Calculated properties

YbRh<sub>2</sub> (space group Fd-3m), neutral V<sub>Yb</sub>, periodic cell with 24 atoms
functional: DFT-PBEsol
electron spin polarization in an energy window around E<sub>F</sub>: -31.72 %
maximum site-projected spin moment: 0.321 μB

Hf<sub>4</sub>Ti<sub>15</sub>MnNb<sub>4</sub>N<sub>24</sub> (space group I4mm)
functional: DFT (r2SCAN)
electron spin polarization in an energy window around E<sub>F</sub>: -1.39 %
maximum site-projected spin moment: 3.922 μB

BiNiF<sub>6</sub> (space group R-3)
functional: hybrid DFT (HSE06)
remark: doubtful
electron spin polarization in an energy window around E<sub>F</sub>: -12.70 %

Co (space group R-3m), (0001) face, 14.7-Å-thick slab
functional: r2SCAN+rVV10
remark: doubtful
electron spin polarization in an energy window around E<sub>F</sub>: -63.76 %

Ba3Hf2VO9 (space group P-3m1), neutral O vacancy (next to 2 Hf), 30-atom cell
functional: DFT (LDA)
electron spin polarization in an energy window around E<sub>F</sub>: 80.61 %
net spin magnetization integrated over the cell: 3.574 μB
maximum site-projected spin moment: 1.439 μB

Fe2PtPdNi2 (space group P4/mmm), (110) surface, 5.6 Å film
functional: hybrid DFT (HSE06)
remark: doubtful
electron spin polarization in an energy window around E<sub>F</sub>: -29.83 %

PtNiO<sub>2</sub>, (11-20) film, roughly 7 angstroms thick, using the ordered phase's crystallographic axes
functional: DFT (r2SCAN)
remark: not the ground state; doubtful
electron spin polarization in an energy window around E<sub>F</sub>: 67.28 %

ZnV2O4 (space group I41/amd)
functional: DFT (r2SCAN)
remark: not the ground state
electron spin polarization in an energy window around E<sub>F</sub>: 99.71 %
maximum site-projected spin moment: 1.641 μB
lab value: ordered moment = 0.65 μB (for V, 1.8 K, neutron powder diffraction)

FePt2Zn (space group P4/mmm), (110) surface, 3.9 Å film
functional: DFT-PBEsol
remark: doubtful
electron spin polarization in an energy window around E<sub>F</sub>: -48.02 %

EuAgP (space group P6<sub>3</sub>/mmc), neutral V<sub>Eu</sub>, periodic cell with 24 atoms
functional: DFT (r2SCAN)
electron spin polarization in an energy window around E<sub>F</sub>: 96.54 %
net spin magnetization integrated over the cell: 47.22 μB
maximum site-projected spin moment: 6.799 μB

CaCo<sub>4</sub>P<sub>2</sub> (space group P4<sub>2</sub>/mnm), neutral V<sub>Co</sub>, periodic cell with 28 atoms
functional: SOGGA
remark: doubtful: the result may owe much to the strain of another method's geometry
electron spin polarization in an energy window around E<sub>F</sub>: -9.59 %
net spin magnetization integrated over the cell: 2.492 μB
maximum site-projected spin moment: 0.897 μB

Sr<sub>2</sub>Ag<sub>2</sub>NiO<sub>2</sub>Se<sub>2</sub> (space group I4/mmm), neutral Sr<sub>i</sub>, periodic cell with 36 atoms
functional: BEEF-vdW
electron spin polarization in an energy window around E<sub>F</sub>: -33.18 %
maximum site-projected spin moment: 0.647 μB